{"formula": "C6H12Se2", "sg": "P-1", "xc": "PET-MAD-S 1.6 (machine-learned potential)", "remark": "doubtful: it includes the strain energy of another functional's geometry", "enthalpy of formation [eV per atom]": -0.07}
{"formula": "AlKSe2", "sg": "I4/mcm", "case": "biaxially strained by +2.4% in the (001) plane", "xc": "DFT (r2SCAN)", "electron effective mass m* [m0]": 0.24}
{"formula": "C6H10F6N2Si", "sg": "P2/c", "case": "external pressure of 4 GPa", "xc": "DFT (LDA)", "atomic volume [Å^3/atom]": 7.7, "experimental value": "C6H10F6N2Si (P2/c) at ambient pressure: volume = 9.40 Å³/atom (100 K, diffraction)"}
{"formula": "MgPd4O8", "sg": "R-3m", "case": "+3.6% shear strain between [11-20] and [1-100]", "xc": "r2SCAN+rVV10", "remark": "doubtful: the cells may differ in a second way, such as a distortion that only some of them made, so their differences needn't come from the stated change", "near-Fermi-level density of states (DOS, window half-width ≈ 0.4 eV) [states/eV per atom]": 0.457}
{"formula": "Ba2La2O5", "sg": "P21/c", "xc": "HLE17", "median optical transition energy [eV]": 8.389}
{"formula": "VCoGe2", "sg": "P4/nmm", "case": "+0.5% biaxial strain in the (001) plane", "xc": "MS1", "calculated band gap [eV]": 0.00}
{"formula": "ScNbO4", "sg": "I41/a", "xc": "DFT-PBEsol", "atomic volume [Å^3/atom]": 10.7}
{"formula": "LaAgW2O8", "sg": "I-4", "case": "+1% uniaxial strain along [110]", "xc": "DFT-PBEsol", "calculated band gap [eV]": 2.74}
{"formula": "FeIKO6", "sg": "P312", "case": "external pressure of 5 GPa", "xc": "DFT-PBEsol", "net magnetization [Bohr magnetons per atom]": 0.22}
{"formula": "GaNiPt4", "sg": "Cmmm", "case": "non-spin-polarized", "xc": "TM", "remark": "doubtful: it includes the strain energy of another functional's geometry", "E − E(FM start) [meV per Ni atom]": 53.99}
{"formula": "Cr2N4Ti3", "sg": "C2/m", "case": "external pressure of 4 GPa", "xc": "DFT (r2SCAN)", "cell parameter a [Å]": 9.844, "lattice parameter b [Å]": 2.893, "c lattice constant [Å]": 7.396, "ρ [g/cm3]": 5.836, "nearest-neighbor distance averaged over all atoms [Å]": 1.969, "average nearest-neighbor distance at the 4-coordinate Cr site [Å]": 1.954}
{"formula": "BaO6Pb2Zr", "sg": "P4mm", "xc": "revTPSS", "electron effective mass m* [m0]": 0.22}